When C4MoSi2Zr (P3m1) is calculated with r²SCAN+SOC, the cell volume per atom is 12.5 Å³ per atom.
We ran PBEsol on Pd2Ti (I4/mmm) (+1.5% uniaxial strain parallel to [100]) and found that its cell volume per atom is 14.8 Å³ per atom.
Experiment gives MoS2 (R3m) at ambient pressure a volume of 17.73 Å³/atom (diffraction). We ran rev-vdW-DF2 on 1T-molybdenum disulfide (P-3m1) (at 1 GPa) and found that its cell volume per atom is 17.2 Å³ per atom.
When Ba2Sc2O5 (Pbam) (at 2 GPa) is calculated with PBEsol, the cell volume per atom is 15.0 Å³ per atom.
Measurements on unstrained Ag2GeS3 (Cmc21) find a volume of 22.06 Å³/atom (diffraction). When Ag2GeS3 (Cmc21) (ε_biax = +0.8% in the (100) plane) is calculated with PBEsol, the cell volume per atom is 21.7 Å³ per atom.
We ran rev-vdW-DF2 on Pt2Se3 (Cmcm) and found that its cell volume per atom is 23.4 Å³ per atom.
We ran r²SCAN+D3(BJ) on NbSSe2Sn2Te3 (Cm) and found that its cell volume per atom is 28.9 Å³ per atom.
When Al4LaMg (F-43m) is calculated with OFR2, the cell volume per atom is 20.4 Å³ per atom.